Computed values

Formula	Space group	Case	Method	Energy of formation [eV/atom]	expt.
CdSb2	I4122	-	r²SCAN+rVV10	0.0	-
tetragonal lutetium chromium oxide LuCrO$_{4}$	I4$_{1}$/amd	-	HSE06	-2.5	-
Ca3GaN3	P63/m	-	HSE06	-0.8	-
monoclinic YTi$_{7}$Si$_{8}$O$_{28}$	C2	-	HSE06	-3.0	-
monoclinic LiGaSi$_{2}$O$_{6}$	C2/c	-	HSE06	-2.6	-
orthorhombic lanthanum tin oxide La$_{2}$SnO	Cmcm	-	r²SCAN+rVV10	-2.1	-
D019 Ti$_{3}$Al	-	spin-restricted	r2SCAN	-0.3	Ti3Al (P63/mmc): formation enthalpy = -100 kJ/mol
orthorhombic barium titanium oxide Ba$_{3}$Ti$_{2}$O$_{7}$	Fmm2	-	HSE06	-3.1	-
hexagonal barium copper phosphide BaCuP	P6$_{3}$/mmc	-	HSE06	-0.9	-
cubic intermetallic Zr$_{7}$Pd$_{16}$Ga$_{8}$Pb	Fm$\bar{3}$m	-	r2SCAN	-0.7	-
Cs2CaF4	I4/mmm	-	r2SCAN	-3.5	-
MnSb2O6	P321	-	HSE06	-1.6	-
BiIn2AsS6	P21	-	r²SCAN+rVV10	-0.5	-
monoclinic Sr$_{3}$Ge$_{2}$N$_{2}$	P2$_{1}$/m	-	r2SCAN	-0.8	-
ullmannite-type PdSbS	-	-	r²SCAN+rVV10	-0.5	-
cubic BAs	F$\bar{4}$3m	-	HSEsol	-0.1	-
CrSn8Ge7F48	Fmmm	-	r²SCAN0	-2.6	-
olivine MgNiSiO$_{4}$	-	-	r²SCAN+U	-2.6	-
monoclinic intermetallic Ta$_{5}$Co	C2/m	-	r2SCAN	0.0	-
cubic calcium tin oxide Ca$_{6}$Sn$_{2}$O	Fm$\bar{3}$m	-	r²SCAN+rVV10	-1.3	-
hexagonal intermetallic Ta$_{2}$Fe$_{3}$Ga	P6$_{3}$/mmc	-	r2SCAN	-0.2	-
rhombohedral lanthanum iridium iodide La$_{4}$Ir$_{2}$I	R$\bar{3}$m	-	r²SCAN+D4	-1.0	-
tetragonal intermetallic U$_{2}$Pt$_{2}$Cd	P4/mbm	-	r2SCAN	-0.7	-
tetragonal intermetallic YZrRu$_{2}$	P4/mmm	-	r2SCAN	-0.5	-
Sc5As4Te	Immm	-	LDA	-1.4	-
hexagonal zinc zirconium nitride ZnZr$_{4}$N$_{3}$	P6$_{3}$/mmc	-	r2SCAN	-1.5	-
triclinic Sb$_{8}$Se$_{3}$S$_{9}$	P$\bar{1}$	-	HSE06+D3	-0.3	-
ReBe16Sn15As32	P-4	-	r2SCAN	-0.2	-
tetragonal intermetallic CaNi$_{4}$Sn$_{2}$	I4/mcm	-	r2SCAN	-0.3	-
Mn2CrO4	C2/c	-	HSE06	-2.1	-
tetragonal Lu$_{2}$Be$_{2}$GeO$_{7}$	P$\bar{4}$2$_{1}$m	-	r2SCAN	-3.1	-
HfTaVN	P4/nmm	-	r2SCAN	-0.9	-